At the SevenNet-l3i5 (machine-learned potential) level, α-quartz SiO$_2$ [P3$_2$21, trigonal] (at 1.5 GPa) shows an average volume per atom of 12.8 Å³/atom. Measurements on SiO2 (P3221) at ambient pressure find a volume of 12.56 Å³/atom (diffraction).
According to WC, CaMoO$_3$ [Pm$\bar{3}$m, cubic] (at 20 GPa) has an average volume per atom of 11.2 Å³/atom. As measured, CaMoO3 (Pnma) at ambient pressure has a volume of 11.84 Å³/atom (diffraction).
At the rigid-ion Morse (force field) level, MgZn2O3 [I-4m2] (+0.5% biaxial strain in the (100) plane) shows an average volume per atom of 11.9 Å³/atom.
According to PBE+D3(BJ), wurtzite MgO [P63mc] (+2.4% uniaxial strain along [0001]) has an average volume per atom of 11.9 Å³/atom. Experimentally, unstrained MgO (Fm-3m) has a volume of 9.34 Å³/atom (diffraction).
According to MEAM (force field), MnFeCo$_6$ [P4/mmm, tetragonal] has an average volume per atom of 11.2 Å³/atom.
At the PBE level, Mn$_5$CuSb$_2$ [I4/mcm, tetragonal] shows an average volume per atom of 15.5 Å³/atom.
At the PBE level, Te$_2$V$_2$O$_9$ [Fdd2, orthorhombic] (-1% biaxial strain in the (001) plane) shows an average volume per atom of 13.9 Å³/atom. As measured, unstrained Te2V2O9 (Fdd2) has a volume of 13.21 Å³/atom (diffraction).
According to PBEsol, CaCdC$_2$O$_6$ [R$\bar{3}$, rhombohedral] has an average volume per atom of 11.8 Å³/atom.
According to optB86b-vdW, PtAuSn$_2$ [P$\bar{3}$m1, trigonal] has an average volume per atom of 21.6 Å³/atom.
At the LDA level, BiSeCl [Pnma, orthorhombic] shows an average volume per atom of 25.4 Å³/atom.
At the GFN1-xTB (tight binding) level, Ge3Si [R-3m] (+1% biaxial strain in the (0001) plane) shows an average volume per atom of 24.0 Å³/atom.
At the PBE level, CoNiSi [Pnma, orthorhombic] shows an average volume per atom of 10.8 Å³/atom.
At the LDA level, CdV$_2$O$_6$ [Fm$\bar{3}$m, cubic] (at 10 GPa) shows an average volume per atom of 10.6 Å³/atom. Experiment gives CdV2O6 (C2/m) at ambient pressure a volume of 12.01 Å³/atom (diffraction).
At the SevenNet-l3i5 (machine-learned potential) level, Au3NiCu4Sn4 [Amm2] shows an average volume per atom of 18.0 Å³/atom.
At the optB88-vdW level, Tc$_2$Al [I4/mmm, tetragonal] (-2.25% uniaxial strain along [001]) shows an average volume per atom of 14.2 Å³/atom.
At the PET-OMat-S (machine-learned potential) level, Mn3RuGe4 [R3] (at 4 GPa) shows an average volume per atom of 13.6 Å³/atom.
At the r2SCAN level, GeC [P3m1, trigonal] (-4.5% biaxial strain in the (0001) plane) shows an average volume per atom of 11.0 Å³/atom.
At the r2SCAN level, Sr$_2$TiRuO$_6$ [P4/mmm, tetragonal] (remark: doubtful) shows an average volume per atom of 12.0 Å³/atom.
According to PBE, Ni$_2$InSb [P2$_1$, monoclinic] (at 4 GPa) has an average volume per atom of 16.2 Å³/atom.
At the optB88-vdW+U level, Be2Zn2SeSTe2 [P3m1] shows an average volume per atom of 22.3 Å³/atom.
At the PBE level, Dy2O2Te [I4/mmm] shows an average volume per atom of 19.8 Å³/atom. When it is measured, the volume is 19.09 Å³/atom (diffraction).
At the PBE+D3(BJ) level, rhombohedral WS$_2$ (-3.6% biaxial strain in the (0001) plane) shows an average volume per atom of 16.4 Å³/atom. In experiments on unstrained WS2 (R3m), the volume is 17.74 Å³/atom (diffraction).
According to PBE, MgZn3Te4 [Cm] has an average volume per atom of 30.8 Å³/atom.
According to r²SCAN+D3(BJ), 1T'-MoTe$_2$ (-0.5% uniaxial strain along [010]) has an average volume per atom of 25.7 Å³/atom. As measured, unstrained MoTe2 (P63/mmc) has a volume of 24.96 Å³/atom (diffraction).
According to r2SCAN, NbMoCSi [R3m, rhombohedral] has an average volume per atom of 13.6 Å³/atom.
At the PET-OMAD-S (machine-learned potential) level, Mg$_5$Se$_2$Te$_3$ [I$\bar{4}$m2, tetragonal] shows an average volume per atom of 30.3 Å³/atom.
According to PET-OMat-S (machine-learned potential), IrPt7 [Cmmm] (-0.5% biaxial strain in the (001) plane) has an average volume per atom of 15.4 Å³/atom.
At the r2SCAN level, SiMo$_4$Ge$_7$ [Pm, monoclinic] (-0.5% biaxial strain in the (001) plane) shows an average volume per atom of 15.4 Å³/atom.
According to SevenNet-0+D3(BJ) (machine-learned potential), TiSi3O8 [R-3m] (R-3m order with 50% unlike pairs) has an average volume per atom of 18.9 Å³/atom.
At the MACE-MPA-0 (machine-learned potential) level, NaBaHfBiO6 [F-43m] shows an average volume per atom of 14.8 Å³/atom.
According to PBE, HgZn2Sn [F-43m] (at 1 GPa) has an average volume per atom of 20.3 Å³/atom.
According to SCAN, Sn$_7$Si [P3m1, trigonal] (-1.5% biaxial strain in the (0001) plane) has an average volume per atom of 32.4 Å³/atom.